Ga$_2$BP$_3$ (010) in No. 8, film 16.3 angstroms in thickness by HSE06 hybrid DFT (remark: doubtful: it includes the strain energy of another functional's geometry) => surface energy 0.87 J/m²
MgMoF6 in P-31c by r2SCAN meta-GGA => largest spin moment on one atom 1.289 μB
ScAgZrSe$_4$ in No. 74 by r2SCAN meta-GGA => lattice constant a 7.924 Å, lattice constant b 7.958 Å, lattice constant c 11.23 Å
CdZn$_2$Te$_3$ (100) in No. 36, film 6.6 angstroms in thickness by GAM => ionization energy 5.48 eV
Ba$_2$TbNbO$_6$ (100) in No. 87, film 5.9 angstroms in thickness by HSE06 hybrid DFT => theoretical band gap 3.69 eV
FePd$_2$Ni$_5$ (100) in No. 139, film 3.6 angstroms in thickness by PBEsol+DMFT => largest lasting moment of a d shell in the paramagnet 2.825 μB, largest instantaneous moment of a d shell 2.941 μB
CoCu in R3m by DFT-LDA (remark: doubtful: it includes the strain energy of another functional's geometry) => formation energy 0.11 eV per atom
TlIn$_3$ZrTe$_4$ in No. 2 by r2SCAN meta-GGA => mean distance from In to its 4 nearest neighbours 3.249 Å
hexagonal diamond Si, Ag$_\text{Si}$, 1-in-48 replacement by r2SCAN meta-GGA => theoretical widest gap near the Fermi level 0.274 eV; vs expt.: undoped Si (4-layer polytype, P63/mmc): band gap 1.2 eV (optical transmission)
VRh$_2$ (100) in No. 62, film 10.3 angstroms in thickness by v2-sregTM => work function 4.47 eV
Sc5Ru4Rh in P4/mmm by PET-MAD-S 1.6 (machine-learned potential) (remark: without LO-TO splitting) => highest zone-center phonon 297 cm⁻¹
Ti3Co2Ga3 in P-62m, (10-10) surface, 5.7 Å film by r2SCAN+rVV10 => density of states within about 0.2 eV of the Fermi level 0.702 states/eV per atom
ZnN$_2$O$_6$ in No. 205, As$_\text{N}$, 1-in-8 replacement by DFT (PBEsol) => theoretical widest gap near the Fermi level 2.457 eV, theoretical gap between filled and empty levels 2.457 eV
InGa$_2$AsSb$_2$ in No. 6, neutral V$_\text{In}$ (next to 1 As and 3 Sb), 24-site supercell, all Δμ = 0 relative to the elemental phases by DFT (PBEsol) (remark: doubtful) => formation energy 1.78 eV
wurtzite InAs, Al$_\text{In}$, x_Al = 25% by WC => theoretical gap between filled and empty levels 0.000 eV
Co2ZrTi2Ge4 in C2/m by DFT (PBEsol) => formation energy -0.62 eV per atom